First-principles data

At the DFT-r2SCAN level, monoclinic ZrTiCr₂Ge₂(10-1) surface (P2₁/m) shows an E_surf of 1.89 J/m2.

At the DFT-r2SCAN level, FeB-type manganese monoboride(211) surface (Pnma) shows an E_surf of 2.68 J/m2.

According to r2SCAN+U+rVV10, triclinic NiMo₂O₇ (P-1) has an E_f of -1.75 eV atom⁻¹.

At the DFT-r2SCAN level, trigonal Zr₃Mn₂Rh₈Ga₄Sn (P3m1) shows an E_f of -0.75 eV atom⁻¹.

According to DFT-r2SCAN, monoclinic Ga₂TaO₃ (P2₁/c) has an E_f of -1.97 eV atom⁻¹.

At the derived from diffusion Monte Carlo on cohesion (with LDA's fixed nodes) and from the RPA on formation and cohesion (on r2SCAN's orbitals) level, alpha-quartz silica shows an amount by which the random phase approximation underestimates the cohesive energy of 0.33 eV atom⁻¹.

According to r2SCAN+rVV10, orthorhombic MgCN₂ (magnesium cyanamide) (Cmcm) has a density of 2.26 g/cm^3, a decomposition energy (negative if stable) of 40 meV/atom and a cohesive energy (E_coh) of 5.53 eV atom⁻¹.

According to an optimally tuned hybrid, Al2SiO5 (Cc) has a calculated E_gap of 9.73 eV. Experimentally, Al2SiO5 (Pnma) has a band gap of 9.1 eV (single crystal, XPS valence edge plus core-level electron energy loss onset).

At the DFT-r2SCAN level, triclinic Y₉Fe₄Ni₂(010) surface (P-1) shows an E_surf of 1.14 J/m2.

At the r2SCAN+rVV10 level, orthorhombic ZnGa(CN₂)N (P222₁) shows a density of 4.28 g/cm^3, a decomposition energy (negative if stable) of 81 meV/atom and a cohesive energy (E_coh) of 4.74 eV atom⁻¹.

At the DFT-HSE06 level, monoclinic Fe₂TiO₄ (iron orthotitanate) (C2/m) (remark: the magnetic order is undecided) shows a maximum local magnetic moment of 3.49 μ_B, a μ_0M_s of 1.21 T and an energy by which FM order is favored over the best competing order of 0.0 meV per magnetic atom. Measurements on Fe2TiO4 (phase not stated) find an ordered moment of 4.2 μB (for Fe, 4.2 K). Measurements on Fe2TiO4 (spinel, Fd-3m) find a saturation moment per atom of 0.0514 μB.

At the DFT-r2SCAN level, double perovskite Nd₂MgIrO₆ (remark: 4f levels left out) shows a calculated E_gap of 0.30 eV.

At the DFT-HSE06 level, tetragonal Sr₂ReO₄ (I4/mmm) shows an atomic volume of 14.0 Å3/atom.

According to r2SCAN+rVV10, rhombohedral Sn₃Se₅ (R-3m) has an E_f of -0.43 eV atom⁻¹.

At the DFT-r2SCAN level, cubic LiMn₂Ga (F-43m) shows an E_f of -0.21 eV atom⁻¹.

According to DFT-r2SCAN, NiTi2N3 (C2/m) has a shear elastic modulus of 64 GPa and a Young's modulus E of 174 GPa.

At the r2SCAN+rVV10 level, ScNiZn3Bi4 (Pm) shows a net spin moment of 0.00 μB/atom.

At the DFT-r2SCAN level, orthorhombic Zr₃B₄ (Immm) (remark: the magnetic order is undecided) shows a maximum local magnetic moment of 0.04 μ_B, a μ_0M_s of 0.03 T, a modulus of the electron spin polarization P(EF) of 29 % and an energy by which FM order is favored over the best competing order of 0.5 meV per magnetic atom.

According to DFT-r2SCAN, monoclinic Y₂CrZrO₆(112) surface (P2₁/c) has an E_surf of 1.07 J/m2.

At the DFT-r2SCAN level, cubic Ca₂RuIn (Fm-3m) shows a density of 5.20 g/cm^3, a decomposition energy (negative if stable) of 377 meV/atom, a cohesive energy (E_coh) of 3.19 eV atom⁻¹ and a Fermi-level density of states of 0.68 per eV per atom.

At the DFT-r2SCAN level, tetragonal TiMn₂C (P4/nmm) shows a net spin moment of 0.03 μB/atom.

According to DFT (r2SCAN), distorted infinite-layer CaFeO₂ (start: r²SCAN) has a band gap of the r2SCAN starting point for G0W0 of 1.19 eV.

According to r2SCAN+rVV10, Ni4Pd (I4/mmm) has a maximum local magnetic moment of 0.83 μ_B, a μ_0M_s of 0.67 T, a modulus of the electron spin polarization P(EF) of 76 % and an energy by which FM order is favored over the best competing order of 13 meV per magnetic atom.

According to r2SCAN+rVV10, BiScSnO5 (Cmc21) has a net spin moment of 0.00 μB/atom.

According to DFT-r2SCAN, Ba2SrGe2 (P21/c) (remark: the magnetic order is undecided) has a net spin moment of 0.02 μB/atom.

At the DFT-r2SCAN level, rhombohedral NiAl₂SiO₆(10-14) surface (R3) (remark: may be polar) shows an E_surf of 1.77 J/m2.

According to r2SCAN+rVV10, triclinic BiGa₂O₅ (P-1) has an atomic volume of 11.6 Å3/atom.

According to r2SCAN+rVV10, MnSc2HfSe6 (P-31m) has a net spin moment of 0.00 μB/atom.

According to r2SCAN+rVV10, Ru2P2Se (Pmn21) has a density of 7.47 g/cm^3, a cohesive energy (E_coh) of 5.19 eV atom⁻¹ and a Fermi-level density of states of 0.256 per eV per atom.

According to DFT-r2SCAN, hexagonal FeNiGe has a net spin moment of 0.00 μB/atom.

According to r2SCAN+rVV10, monoclinic Ni₂HfZrS₆ (C2/m) has a density of 4.31 g/cm^3, a decomposition energy (negative if stable) of 147 meV/atom and a cohesive energy (E_coh) of 5.23 eV atom⁻¹.

At the DFT-r2SCAN level, MgAlNbWN4 (Pbcm) shows a calculated E_gap of 0.70 eV.